Calculated properties

Task: estimate the SevenNet-0 (machine-learned potential) result for orthorhombic TaMoN2 (Imm2).
Answer: volume 10.8 Å³ per atom

Task: estimate the r²SCAN result for cubic cesium hexachlorogermanate (Cs2GeCl6) (Fm-3m).
Answer: volume 30.6 Å³ per atom
In experiments on it, the volume is 29.56 Å³/atom (diffraction).

Task: estimate the r²SCAN result for L12 scandium trialuminide.
Answer: volume 17.0 Å³ per atom

Q: What does r²SCAN give for trigonal TiNbC (P3m1)?
A: The volume is 13.5 Å³ per atom.

Q: What does PBE give for zircon-type scandium orthophosphate?
A: The volume is 10.8 Å³ per atom.
When ScPO4 (I41/amd) is measured, the volume is 10.43 Å³/atom (diffraction).

Q: What does PBEsol give for trigonal HfTi2C3 (P-3m1)?
A: The volume is 10.7 Å³ per atom.

Q: What does r²SCAN give for CsCl-type HfRu?
A: The volume is 16.9 Å³ per atom.
Experimentally, it has a volume of 16.90 Å³/atom (diffraction).

Task: estimate the PET-OMAD-S (machine-learned potential) result for ilmenite-type LN.
Answer: volume 11.0 Å³ per atom
Experimentally, it has a volume of 11.26 Å³/atom (diffraction).

Task: estimate the RPBE result for rhombohedral ordered Si0.5Sn0.5 (R-3m).
Answer: volume 28.5 Å³ per atom

Task: estimate the PET-OMat-S (machine-learned potential) result for niccolite (nickel arsenide) (-1% biaxial strain parallel to (0001)).
Answer: volume 14.2 Å³ per atom
In experiments on unstrained NiAs (P63/mmc), the volume is 14.07 Å³/atom (diffraction).

Task: estimate the PBE result for tetragonal ordered Zn0.5Hg0.5Se (P-4m2).
Answer: volume 26.9 Å³ per atom

Q: What does PBE give for D022 titanium trialuminide (I4/mmm) (+1.5% biaxial strain parallel to (001))?
A: The volume is 16.3 Å³ per atom.

Task: estimate the PET-MAD-S 1.6 (machine-learned potential) result for tetragonal ordered Sc0.5Al0.5N (P4/mmm) (uniaxial strain ∥ [110]: +2.4%).
Answer: volume 10.1 Å³ per atom

Task: estimate the PBEsol result for orthorhombic ordered Sr0.5Ca0.5Fe2As2 (Cmmm).
Answer: volume 16.5 Å³ per atom

Task: estimate the r²SCAN result for tetragonal Ti2MoCN2 (I4/mmm).
Answer: volume 9.8 Å³ per atom

Task: estimate the PBE result for β-mercuric sulfide (F-43m).
Answer: volume 27.0 Å³ per atom
When it is measured, the volume is 25.05 Å³/atom (diffraction).